Simulation summary

Ag3Cs2 in Immm, orthorhombic by PBEsol -> formation energy 0.09 eV/atom
K2W2O7 in P21/c by r2SCANh -> formation energy -2.37 eV/atom
SnBeP2 in I-42d, tetragonal by r²SCAN -> formation energy -0.29 eV/atom
VTaBaO6 in Pmc21, orthorhombic by r2SCAN+rVV10 -> formation energy -3.04 eV/atom
Bi2OF3 in Pn-3m, cubic by r2SCAN+rVV10 -> formation energy -1.79 eV/atom
ScS in P63/mmc by r2SCAN+rVV10 -> formation energy -2.10 eV/atom [measured: ScS (Fm-3m): formation enthalpy -413 kJ/mol (powder, 298 K, mass-loss Knudsen effusion)]
LiCrSe2O6 in P3, trigonal by r2SCAN+U -> formation energy -1.51 eV/atom
In2Y3Te6 in R-3m, rhombohedral by vdW-DF-cx -> formation energy -1.01 eV/atom
Sn3GeAs4 in Pm-3m, cubic by r²SCAN -> formation energy 0.02 eV/atom
Ti4Sr4O11 in Amm2, orthorhombic by r²SCAN -> formation energy -3.32 eV/atom
MoB3As5 in P3m1, trigonal by r²SCAN -> formation energy -0.12 eV/atom
NiKF5 in P21, monoclinic by r²SCAN -> formation energy -2.20 eV/atom